PBEsol run on TaV2C (Cmcm) finished: formation energy = -0.4 eV/atom
rVV10 run on C2N2O6Se2 (C2/c) finished: volume = 14 Å³/atom
LDA run on Mg2Fe3In (R-3m) finished: lowest optical phonon at the zone centre (negative if imaginary) = 102.0 cm⁻¹
PET-OMat-S (machine-learned potential) run on RuIrNi2Al4 (Pmm2) finished: shear modulus (Hill average) = 69.41 GPa, Young's modulus (Hill average) = 184.8 GPa, Poisson's ratio (Hill average) = 0.332, longitudinal speed of sound in a polycrystal = 5.741 km/s, transverse speed of sound in a polycrystal = 2.882 km/s, elastic Debye temperature = 410.6 K
PBEsol run on Ga3Al2As2Sb3 (I-4m2) finished: lattice constant a = 4.217 Å, lattice constant c = 29.64 Å, density = 4.904 g/cm³, mean distance to the nearest neighbour = 2.551 Å
LDA run on ZnSb2O6 (zinc antimonate) (C2/m) finished: volume = 12 Å³/atom [experiment: ZnSb2O6 (P42/mnm): volume = 11.19 Å³/atom (diffraction)]
SevenNet-0 (machine-learned potential) run on CoCu4In (F-43m), +1.6% biaxial strain in the (001) plane finished: energy relative to the unstrained cell = 2.165 meV/atom, mean in-plane stress, positive in tension = 1.557 GPa
PBEsol run on MgHg5S2Te4 (P3m1) finished: bulk modulus = 44 GPa